{"compound": "Na3Lu(PO4)2", "space_group": "C2/m", "method": "r2SCAN0, of the electrons alone, at long wavelengths", "birefringence": 0.040, "refractive index": 1.569}
{"compound": "BaMn2O4", "space_group": "P21/m", "method": "PBEsol+DMFT at 600 K with no U on the anions", "photon energy at which an insulator's absorption reaches 5 per μm by DMFT [eV]": 2.7, "absorption coefficient at 633 nm by DMFT [per μm]": 1.2, "reflectance at 633 nm by DMFT [%]": 16, "gap of the paramagnet in DMFT's optics [eV]": 1.3, "solar absorptance of an insulator's 200 nm film by DMFT [%]": 23}
{"compound": "copper(II) monofluorophosphate (CuPO3F)", "space_group": "P-1", "method": "r2SCAN+U+rVV10", "volume [Å³/atom]": 12.9, "experiment": "volume = 13.04 Å³/atom (120 K, diffraction)"}
{"compound": "gallium(I) tetrachloroaluminate (GaAlCl4)", "space_group": "P21/c", "system": "(100) facet", "method": "DFT-r2SCAN", "surface energy [J/m2]": 0.07}
{"compound": "Na2Mg2(SO4)3", "space_group": "P213", "method": "DFT-r2SCAN", "density [g/cm³]": 2.70, "energy above competing phases [meV/atom]": 26, "cohesive energy [eV/atom]": 4.60}
{"compound": "Li2Se3Sn2", "space_group": "R-3m", "system": "temperature: 300", "method": "Boltzmann equation in r2SCAN+rVV10", "mean width of the phonons, as a share of their frequency, at 300 K by the Boltzmann equation in r2SCAN [%]": 13.74}
{"compound": "LiCu5I6", "space_group": "C2", "method": "r2SCAN with independent particles and HSE06's gap", "Abbe number": 16.0, "spread of the onset of absorption between polarisations [eV]": 0.01, "electronic permittivity by independent particles": 4.84, "limiting solar efficiency of a film 500 nm thick [%]": 3.9, "absorption coefficient at 589 nm [per μm]": 0.00}
{"compound": "CN4Ti5", "space_group": "R-3m", "method": "optB86b-vdW", "volume [Å³/atom]": 9.6}